Calculated properties

crystal; space group; system; method; remark; result; experiment
tetragonal MgAuSb; I-4m2, tetragonal; tin replacing antimony, 25% Sn-doped, under -2% (001) epitaxial strain; PBEsol; -; density of states within about 0.4 eV of the Fermi energy 0.190 states/eV per atom; -
tetragonal Zr2VSi2; P4/mbm, tetragonal; -; SOGGA; doubtful: it includes the strain energy of another functional's geometry; formation energy from the elements -0.87 eV per atom; -
tetragonal Cs2VF4; I4/mmm, tetragonal; -; r²SCAN; not the ground state; net magnetic moment μ 0.43 μB/atom; -
cubic TiMnCoGe; F-43m, cubic; neutral manganese-on-germanium antisite defect, 32-atom cell, μ_i = μ_i(pure element); PBEsol; doubtful; ΔE_f 1.48 eV; -
orthorhombic Ti2Au2AlIn; Amm2, orthorhombic; -; HSE06; -; enthalpy of mixing ΔH_mix from the P63/mmc end members TiAuAl and TiAuIn 26.52 meV per atom; -
orthorhombic Ga2SSe2; Imm2, orthorhombic; neutral gallium-site vacancy, cell size N_atoms = 45; HSE06; -; "calculated highest occupied to lowest unoccupied eigenvalue gap 0.842 eV; net spin magnetization integrated over the cell 1 μB; maximum site-projected spin moment 0.413 μB"; -
(110)-oriented tetragonal Co3Zn surface; P4/mmm, tetragonal; thickness t = 5.3 Å; HSE06; doubtful: it includes the strain energy of another functional's geometry; surface energy σ 1.50 J/m2; -
rhombohedral BaAu6Ge; R-3m, rhombohedral; -; HSE06; doubtful: it includes the strain energy of another functional's geometry; formation energy from the elements -0.26 eV per atom; -
rhombohedral Sn2SSe; R3m, rhombohedral; neutral selenium-site vacancy, 28-atom cell, μ_i = μ_i(pure element); HSE06; doubtful: it includes the strain energy of another functional's geometry; ΔE_f 1.81 eV; -
HfCrP; Pnma; (001) surface, 3.7 Å film; PBEsol+DMFT; -; "long-time d-shell moment in the paramagnet (maximum over sites) 0.785 μB; instantaneous d-shell moment (maximum over sites) 2.219 μB; mass enhancement m*/m 1.593"; -
tetragonal UGeO4; I41/a, tetragonal; -; MS-B86bl; -; net magnetic moment μ 0.33 μB/atom; -
(001)-oriented cubic BaNiSb surface; P213, cubic; thickness t = 10.2 Å; PBEsol; -; surface energy σ 0.70 J/m2; -
(010)-oriented imiterite Ag2HgS2 surface; -; thickness t = 3.9 Å; HSE06; -; EA 3.62 eV; -
A15 Mo3Ge; -; rhodium replacing molybdenum, 1 in every 24 substituted; HSE06; -; substitution energy 0.62 eV; -
hexagonal Ga2TeSe; P63mc, hexagonal; nanosheet, thickness 1 layer; HSE06+D3; -; calculated bandgap energy 2.09 eV; GaTe0.5Se0.5 (alloy, monoclinic, C2/m): band gap = 1.8 eV (nanostructure, photoluminescence)
tetragonal Ba2Cu4SnGe3; P-4m2, tetragonal; -; r²SCAN; -; "a 4.426 Å; unit cell dimension c 10.61 Å"; -